When Cd₃Al₂O₆ [I4/mmm] (at 6 GPa) is calculated with vdW-DF3-opt2, the calculated Eg is 0.00 eV.
When RbScGeCl₆ [P312] is calculated with GAM, the ΔHf is -1.64 eV per atom.
We ran r2SCAN meta-GGA on Mg₂HgGe [Fm3̄m] and found that its length of lattice vector a is 6.822 Å, its ρ is 6.733 g/cm³ and its mean nearest-neighbour (NN) spacing is 2.954 Å.
When CaZn2La [Fm-3m] is calculated with r2SCAN+D4, the average DOS within approximately ±0.2 eV of the Fermi level is 0.681 states/eV per atom.
When MnPbSeTe [P4mm] is calculated with r2SCAN+rVV10 (remark: not the ground state), the Poisson's ratio (Voigt–Reuss–Hill average) is 0.310, the longitudinal wave speed cL in a polycrystal is 3.220 km/s, the polycrystalline shear wave velocity is 1.691 km/s and the θD^el is 184.7 K.
When InGaSeTe [P3m1] (-1.5% biaxial strain in the (0001) plane, other dimensions held) is calculated with DFT-LDA, the energy relative to the unstrained structure is 4.140 meV/atom and the average in-plane stress (σxx + σyy)/2 (tensile > 0) is -1.448 GPa.
We ran Stillinger-Weber (force field) on CdHgZn3Se5 [R3m] and found that its G_VRH is 26.64 GPa, its polycrystalline Young's modulus (Hill) is 69.75 GPa, its elastic stiffness c11 is 108.6 GPa, its elastic stiffness c12 is 46.48 GPa, its elastic stiffness c13 is 37.50 GPa and its elastic stiffness c33 is 91.62 GPa.
We ran PET-OMAD-S (machine-learned potential) on LiSnP [P6₃mc] (remark: doubtful: it relaxed to a cell whose proportions differ from the given one's by over 8%) and found that its min. optical phonon freq. at Γ (imag. as negative) is 54.10 cm-1.
We ran DD-r2SCANH on open-framework Si (Si24) (+0.8% uniaxial strain along [010]) and found that its calculated min. direct gap is 1.203 eV. As measured, unstrained Si (Cmcm) has a smallest direct gap of 1.51 eV (single crystal, optical absorption).
We ran r2SCAN meta-GGA on ZrTe [P-6m2] (remark: without LO-TO splitting) and found that its highest optical phonon frequency at Γ is 203 cm-1.
We ran r2SCAN+D3(BJ) on MgAl₂Se₄ [I4̄2m] (+3% biaxial strain in the (001) plane) and found that its average volume per atom is 25.5 Å³ per atom.
We ran DFT (PBEsol) on wurtzite MgS and found that its average volume per atom is 22.5 Å³ per atom. Experimentally, MgS (Fm-3m) has a volume of 17.61 Å³/atom (diffraction).
We ran r2SCAN meta-GGA on Cs₄AuBr₃ [Cmmm] (remark: doubtful) and found that its hole conductivity effective mass (directional harmonic mean) is 2.364 mₑ.
We ran r2SCAN meta-GGA on SrFe₂S₄ [I4/m] and found that its net magnetic moment μ is 0.00 μB/atom.
When Ag₂Cu₂Sn [I4mm] is calculated with HSE06 hybrid DFT (remark: without LO-TO splitting), the highest optical phonon frequency at Γ is 162 cm-1.
When ScZrRuAu [P4mm] (on the lattice of ScZrRuRh) is calculated with r2SCAN meta-GGA, the mean nearest-neighbour (NN) spacing is 2.768 Å and the average nearest-neighbor distance at the 8-coordinate Au site is 2.855 Å.